Simulation summary

1. tetragonal Zn<sub>5</sub>SSe<sub>2</sub>Te<sub>2</sub> [I-4m2]: HISS+SOC calculated band gap 2.09 eV
2. Bi<sub>2</sub>In<sub>3</sub>Ba<sub>2</sub>, (100) slab, about 12 Å thick (on the ordered crystal's own axes), with Pb for the outermost Bi: BEEF-vdW calculated band gap 0.00 eV
3. Ta3VN4 [P-6m2]: DFT-HSE06 calculated band gap 0.00 eV
4. monoclinic PbSbO<sub>2</sub>I [P2<sub>1</sub>/m]: HSEsol calculated band gap 2.94 eV; vs observed: PbSbO2I (alloy, I4/mmm): band gap 2.48 eV (UV/Vis diffuse reflectance)
5. orthorhombic ZrSc<sub>2</sub>O [Cmmm], (100)-oriented surface, 7.2 Å film: DFT-HSE06 calculated band gap 0.00 eV
6. Zr3PdAu2Zn3 [P-62m]: HISS calculated band gap 0.00 eV
7. tetragonal Al<sub>2</sub>GeS [I-42d], (110)-oriented surface, 5.9 Å film: DFT-HSE06 calculated band gap 0.00 eV
8. tetragonal ZnRuZr<sub>2</sub> [P4/mmm], (110)-oriented surface, 4.6 Å film: HISS calculated band gap 0.00 eV
9. orthorhombic Ga<sub>3</sub>In<sub>2</sub>As<sub>2</sub>Sb<sub>3</sub> [Imm2], (100)-oriented surface, 8.6 Å film: HISS calculated band gap 1.18 eV
10. tetragonal AlAg<sub>8</sub> [I4/mmm], (100)-oriented surface, 12.8 Å film: DFT-HSE06 calculated band gap 0.00 eV
11. alpha-tungstia [P4/ncc]: DFT (LDA) (remark: doubtful: the cell's symmetry or starting geometry may have kept it from a lower structure) calculated band gap 0.26 eV; vs observed: WO3 (P21/c): band gap 2.8 eV (approximate)
12. monoclinic PbK<sub>2</sub>SeTe [P2<sub>1</sub>/m]: DD-r2SCANH calculated band gap 2.12 eV
13. tetragonal BiScSe [P4/nmm], (110)-oriented surface, 8.1 Å film: DFT-HSE06 calculated band gap 0.00 eV
14. rhombohedral HfS<sub>2</sub> (hafnium(IV) sulfide) [R-3m], 2D form, 4 layers: r2SCAN+D3(BJ) calculated band gap 1.46 eV; vs observed: bulk HfS2 (CdI2-type layered hexagonal, P-3m1): band gap 2.01 eV (single crystal, 300 K, optical absorption)
15. MgIr4 [I4/m], (110) surface, 8.6 Å film: DFT-HSE06 calculated band gap 0.00 eV
16. hexagonal Cd<sub>6</sub>GdLa [P-6m2]: DFT-HSE06 calculated band gap 0.00 eV